rhombohedral Pt2Ag3 in R-3m by r2SCAN -> G-modulus 53 GPa, Young modulus 143 GPa
triclinic scandium(III) sulfide (Sc2S3) in P-1 by PBEsol -> G-modulus 38 GPa, Young modulus 97 GPa
triclinic CsCa4Nb5WO20 in P-1 by r2SCAN -> G-modulus 34 GPa, Young modulus 84 GPa
monoclinic Zr3O3N2 in C2/c by r2SCAN -> G-modulus 51 GPa, Young modulus 125 GPa
L12 Pt3Zn in Pm-3m by r2SCAN -> G-modulus 73 GPa, Young modulus 198 GPa
AlB2-type TaB2 in P6/mmm by r2SCAN -> G-modulus 210 GPa, Young modulus 516 GPa [lab value: shear modulus = 228 GPa (powder), Young's modulus = 551 GPa (powder)]
monoclinic zinc pyrophosphate (Zn2P2O7) in C2/c by r2SCAN -> G-modulus 48 GPa, Young modulus 119 GPa
hexagonal Fe2Ga in P6_222 by r2SCAN -> G-modulus 51 GPa, Young modulus 137 GPa
orthorhombic CuMgAsO4 in Cmcm by r2SCAN -> G-modulus 57 GPa, Young modulus 148 GPa
trigonal Ni2Tl2Ga in P-3m1 by r2SCAN -> G-modulus 11.9 GPa, Young modulus 31.4 GPa
trigonal RbNa11Rh6F36 in P3 by r2SCAN -> G-modulus 18 GPa, Young modulus 45 GPa
hexagonal Al12O17 in P6_3/mmc by r2SCAN -> G-modulus 79 GPa, Young modulus 205 GPa
orthorhombic TlPdO2 in Imma by PBEsol -> G-modulus 27 GPa, Young modulus 74 GPa
monoclinic IrOsSbTeS2 in P2_1 by r2SCAN+rVV10 -> G-modulus 106 GPa, Young modulus 261 GPa
monoclinic Pb2PtSn3O12 in P2/c by r2SCAN+rVV10 -> G-modulus 72 GPa, Young modulus 190 GPa
monoclinic Ti12GeW2O32 in C2 by r2SCAN+rVV10 -> G-modulus 62 GPa, Young modulus 162 GPa
trigonal Na2Yb2Th5 in P-3m1 by r2SCAN+rVV10 -> G-modulus 16 GPa, Young modulus 40 GPa
triclinic Sc4Cr5Re2O28 in P1 by r2SCAN+rVV10 -> G-modulus 14 GPa, Young modulus 33 GPa
Se5S in C2 by r2SCAN+rVV10 -> G-modulus 11 GPa, Young modulus 27 GPa
cubic Zr4Tc7Ge6 in Im-3m by r2SCAN -> G-modulus 68 GPa, Young modulus 182 GPa
orthorhombic Ti20Ga7Sn8 in Pmma by r2SCAN -> G-modulus 80 GPa, Young modulus 197 GPa
NiSc2O4 in P4122 by r2SCAN+U -> G-modulus 57 GPa, Young modulus 154 GPa
AlZr3GeSiSe3 in Pm by r2SCAN -> G-modulus 78 GPa, Young modulus 189 GPa
monoclinic Ti5O7 in C2/m by r2SCAN -> G-modulus 112 GPa, Young modulus 285 GPa
monoclinic Na3LiZr2O6 in C2/m by r2SCAN -> G-modulus 60 GPa, Young modulus 148 GPa
orthorhombic Th3Te in Pbcm by r2SCAN -> G-modulus 23 GPa, Young modulus 60 GPa
tetragonal Pt3In5 in I4/m by r2SCAN -> G-modulus 35 GPa, Young modulus 97 GPa
tetragonal RbBaTa2Nb3O9 in P4mm by r2SCAN -> G-modulus 122 GPa
monoclinic HfSn3O8 in P2/c by r2SCAN -> G-modulus 90 GPa, Young modulus 235 GPa
cubic K4Li25 in I-43m by r2SCAN -> G-modulus 4 GPa, Young modulus 11 GPa
trigonal Hf3AlC2 in P-3m1 by LDA -> G-modulus 133 GPa, Young modulus 321 GPa
rhombohedral La2Ni2S in R-3m by r2SCAN -> G-modulus 26 GPa, Young modulus 71 GPa